{"compound": "BiO2", "space_group": "I41/amd", "measured": "BiO2 (P21/m): volume = 23.80 Å³/atom (298 K, diffraction)", "method": "r2SCAN+rVV10", "volume [Å³/atom]": 17}
{"compound": "TaWO4", "space_group": "P-6m2", "method": "rVV10", "volume [Å³/atom]": 12}
{"compound": "potassium palladium(II) chloride (K₂PdCl₄)", "space_group": "I4/mmm", "measured": "K2PdCl4 (P4/mmm): volume = 28.77 Å³/atom (diffraction)", "method": "PBEsol", "volume [Å³/atom]": 26}
{"compound": "AlGa₄N₅", "space_group": "I-4m2", "method": "PBE", "volume [Å³/atom]": 12}
{"compound": "C₂Hf₄N₃Zr", "space_group": "Imm2", "system": "(001) biaxial strain, ε = -0.5%", "method": "PBE", "volume [Å³/atom]": 12}
{"compound": "rock-salt lead monoselenide", "space_group": "Fm-3m", "measured": "volume = 28.45 Å³/atom (120 K, diffraction)", "method": "GFN1-xTB (tight binding)", "volume [Å³/atom]": 26}
{"compound": "Zn2SeTe", "space_group": "P3m1", "method": "WC", "volume [Å³/atom]": 25}
{"compound": "aluminum orthoniobate (AlNbO₄)", "space_group": "P-4m2", "system": "P = 20 GPa", "method": "PET-OMAD-S (machine-learned potential)", "volume [Å³/atom]": 9}
{"compound": "Al₂C₄Nb₃Ti₃", "space_group": "P-3m1", "method": "PET-OMAD-S (machine-learned potential)", "volume [Å³/atom]": 13}
{"compound": "hcp Fe", "space_group": "P63/mmc", "system": "+1.5% biaxial strain in the (0001) plane", "measured": "unstrained Fe (Im-3m): volume = 11.78 Å³/atom (298 K, diffraction)", "method": "PET-MAD-S 1.6 (machine-learned potential)", "volume [Å³/atom]": 10}
{"compound": "Al₄As₃Sb", "space_group": "P-43m", "system": "(001) biaxial strain, ε = +2.25%", "method": "revTPSS", "volume [Å³/atom]": 25}
{"compound": "nickel disilicide (NiSi₂)", "space_group": "Fm-3m", "system": "under uniaxial strain of -2% in the [110] direction", "measured": "unstrained NiSi2 (Fm-3m): volume = 13.17 Å³/atom (diffraction)", "method": "PET-MAD-S 1.6 (machine-learned potential)", "volume [Å³/atom]": 13}
{"compound": "Sn4Pb9Si3", "space_group": "P3m1", "method": "PBEsol", "volume [Å³/atom]": 35}
{"compound": "O₈Ti₃Zr", "space_group": "I-42m", "method": "PET-OMat-S (machine-learned potential)", "volume [Å³/atom]": 11}
{"compound": "BaCaO₆Ti₂", "space_group": "Cmcm", "method": "revPBE", "volume [Å³/atom]": 13}
{"compound": "Fe₄O₁₁Sr₄", "space_group": "Cmmm", "system": "under uniaxial strain of -2% in the [001] direction", "measured": "unstrained Fe4O11Sr4 (Cmmm): volume = 12.17 Å³/atom (diffraction)", "method": "r2SCAN", "volume [Å³/atom]": 12}
{"compound": "PbSb2O6-type SrSb2O6", "space_group": "P-31m", "measured": "volume = 14.35 Å³/atom (294 K, diffraction)", "method": "MACE-MPA-0 (machine-learned potential)", "volume [Å³/atom]": 15}
{"compound": "SeTeW", "space_group": "P6₃mc", "system": "(0001) biaxial strain, ε = -1.5%", "method": "r2SCAN+D3(BJ)", "volume [Å³/atom]": 22}
{"compound": "BiCuS₂", "space_group": "Pnma", "system": "under uniaxial strain of +1.5% in the [100] direction", "measured": "unstrained BiCuS2 (Pnma): volume = 21.85 Å³/atom (diffraction)", "method": "PET-OMAD-S (machine-learned potential)", "volume [Å³/atom]": 21}
{"compound": "Al₂HfO₆Sr", "space_group": "P-3m1", "method": "PBE", "volume [Å³/atom]": 12}
{"compound": "alpha-quartz GeO2", "space_group": "P3221", "measured": "volume = 13.53 Å³/atom (diffraction)", "method": "SevenNet-l3i5+D3(BJ) (machine-learned potential)", "volume [Å³/atom]": 14}
{"compound": "Al₂GaInSb₄", "space_group": "P1", "system": "P1-type order, 54% pairs of dissimilar atoms", "method": "PBEsol", "volume [Å³/atom]": 30}
{"compound": "C₂VW", "space_group": "Pmm2", "system": "(001) biaxial strain, ε = -3%", "method": "optB88-vdW", "volume [Å³/atom]": 10}
{"compound": "AsAuSr", "space_group": "P6₃/mmc", "system": "(10-10) biaxial strain, ε = -1.5%", "method": "r2SCAN", "volume [Å³/atom]": 24}